1. In3GaAs4 (P3m1), on the lattice of In3GaP4: PBE+D3(BJ) (remark: doubtful: the gap is so narrow that the bands may be crossed or inverted) calculated minimum direct energy gap 0.041 eV; vs measured: unstrained In0.75Ga0.25As (alloy, F-43m): band gap = 0.57 eV (12 K, band-to-band photoluminescence peak)
2. TiSeTe (P-3m1), constrained to the MoSeTe lattice: PBE+D3(BJ) mean density of states in a window of roughly ±0.2 eV centred on E_F 0.857 states/eV per atom
3. SrZrSi2 (Amm2), (001) biaxial strain, ε = -0.5%: DFT-PBEsol DOS(E_F) 0.511 states/eV per atom, ⟨v_F⟩ 4.032 10⁵ m/s, total energy per atom referenced to zero strain 0.549 meV atom⁻¹, avg. in-plane stress (+ = tension) -0.798 GPa
4. Li2MnO2F (Cc), (001) biaxial strain, ε = -2%: DFT-PBEsol unit-cell parameter a 4.961 Å, b 8.566 Å, length of lattice vector c 5.077 Å, D_calc 3.918 g/cc, average nearest-neighbour interatomic distance 1.926 Å, shortest O nearest-neighbour distance 1.884 Å
5. TiTaCN (P4/mmm): DFT-PBEsol average volume per atom 10 Å³/atom
6. In5P2As3 (Imm2): r2SCAN+rVV10 (remark: doubtful: it includes the strain energy of another functional's geometry) formation energy from the elements -0.4 eV per atom
7. Rb5Cl4I (P4/mmm): GW (G0W0@PBEsol) calculated minimum direct energy gap 6.202 eV
8. Li2TaNbO6 (R-3), (0001) biaxial strain, ε = -1%: DFT-PBE relative change in the (0001) interplanar spacing 0.716 %
9. MgCdTe2 (I-42d): DFT-PBEsol D_calc 4.815 g/cc, average nearest-neighbour interatomic distance 2.793 Å, unit-cell parameter a 6.460 Å, length of lattice vector c 12.95 Å, min. NN distance for Cd 2.814 Å
10. Nb2WMo (P2/m), (100) biaxial strain, ε = -1.2%: PET-OMat-S (machine-learned potential) total energy per atom referenced to zero strain 3.186 meV atom⁻¹, avg. in-plane stress (+ = tension) -2.568 GPa
11. Mo (Im-3m): DFT-r2SCAN unit-cell parameter a 3.154 Å, D_calc 10.15 g/cc, average nearest-neighbour interatomic distance 2.732 Å; vs measured: a = 3.15 Å (bcc, 298 K), density = 10220 kg/m³ (>99% pure)
12. TiO2 (P3_121): DFT-PBE ΔE (vs. P6222 phase) 0.02 meV atom⁻¹
13. Sc2GaAlS6 (Cm): SevenNet-l3i5+D3(BJ) (machine-learned potential) wavenumber of the lowest-lying optical phonon at the Brillouin zone centre (negative if imaginary) 61.17 cm^-1
14. murdochite-type Ni6MnO8: SCAN (remark: not the ground state) maximum local spin moment 2.749 μ_B
15. RhCu (P-6m2), (0001) biaxial strain, ε = +1%: DFT-PBEsol relative change in the (0001) interplanar spacing -0.752 %
16. Mn6Cu2CO (P4/mmm): MACE-MPA-0 (machine-learned potential) wavenumber of the lowest-lying optical phonon at the Brillouin zone centre (negative if imaginary) 61.68 cm^-1
17. B2 PbSe: DFT (LDA) average volume per atom 25 Å³/atom; vs measured: PbSe (Fm-3m): volume = 28.71 Å³/atom (diffraction)
18. Mo4S5Se3 (Pm), Pm-ordered, unlike-pair fraction 55%: SevenNet-l3i5+D3(BJ) (machine-learned potential) formation energy from the elements -0.9 eV per atom
19. 2H-SiC, starting from the wurtzite structure: PET-OMat-S (machine-learned potential) energy relative to the P63mc (form 1) phase 6.65 meV atom⁻¹
20. InS (C2/m): PBE+D3(BJ) (remark: without LO-TO splitting) highest Γ-point phonon frequency 291 cm^-1; vs measured: InS (Pnnm): highest zone-centre phonon = 317.6 cm⁻¹ (single crystal, 300 K, Raman scattering)
21. AgCrS2 (R3m), (0001) biaxial strain, ε = -4.5%: PET-OMat-S (machine-learned potential) total energy per atom referenced to zero strain 27.57 meV atom⁻¹, avg. in-plane stress (+ = tension) -5.599 GPa
22. wurtzite GaN: GW (G0W0@PBE) calculated band gap E_g 3.1 eV; vs measured: band gap = 3.5 eV (wurtzite)
23. ScTaAs2Cl2 (P2/m): PBE+D3(BJ) unit-cell parameter a 6.318 Å, b 3.071 Å, length of lattice vector c 6.410 Å, D_calc 6.050 g/cc, average nearest-neighbour interatomic distance 2.559 Å, β (conventional cell) 99.69 °
24. HfZrTiS6 (P3m1): MACE-MPA-0 (machine-learned potential) (remark: without LO-TO splitting) highest Γ-point phonon frequency 330 cm^-1